Simulation summary

According to PBE+U, Na3Co2O4 in Cmcm has a largest spin moment on one atom of 1.720 μB.
At the PBE+U level, K3NiV2O8 in P-3m1 shows a largest spin moment on one atom of 1.810 μB.
At the PBE+U level, Mn$_{3}$AgO$_{6}$ in Cc, no. 9 shows a largest spin moment on one atom of 3.880 μB.
According to PBE, Cr$_{2}$Cu$_{9}$Sb$_{3}$ in Pm, no. 6 has a largest spin moment on one atom of 3.120 μB.
At the PBE level, Nb$_{4}$Fe$_{2}$C in Fd$\bar{3}$m, no. 227 shows a largest spin moment on one atom of 1.740 μB.
At the LDA level, GdCl$_{3}$ in P6$_{3}$/m, no. 176 (-1% [0001] uniaxial strain) shows a largest spin moment on one atom of 6.933 μB.
According to PBEsol, Cu$_{2}$TlSe$_{2}$O$_{10}$ in C2/m, no. 12 ((001) in-plane biaxial strain of -1.5%) (remark: doubtful) has a largest spin moment on one atom of 0.314 μB, an energy relative to the unstrained cell of -6.836 meV/atom and a mean in-plane stress, positive in tension of -0.710 GPa.
At the PBE level, MnFeB$_{8}$ in P2/m, no. 10 (shear strain of +0.75% between the [100] and [010] directions) shows a largest spin moment on one atom of 0.504 μB, an energy relative to the unstrained cell of 0.265 meV/atom and a shear stress of 1.572 GPa.
According to PBE, MnCoF2Cl2 in Cmmm has a largest spin moment on one atom of 4.282 μB.
At the vdW-DF level, pyrolusite (MnO$_{2}$) (remark: not the ground state) shows a largest spin moment on one atom of 2.737 μB. Measurements on it find an ordered moment of 2.34 μB (for Mn).
At the WC level, Ruddlesden-Popper Sr$_{2}$MnO$_{4}$ shows a largest spin moment on one atom of 2.466 μB. In the lab, Sr2MnO4 (I4/mmm) shows an ordered moment of 2.42 μB (K2NiF4 type, for Mn, along c, neutron diffraction).
At the PBE+U level, K$_{3}$LiFe$_{2}$F$_{9}$ in P4/mmm, no. 123 shows a largest spin moment on one atom of 4.150 μB.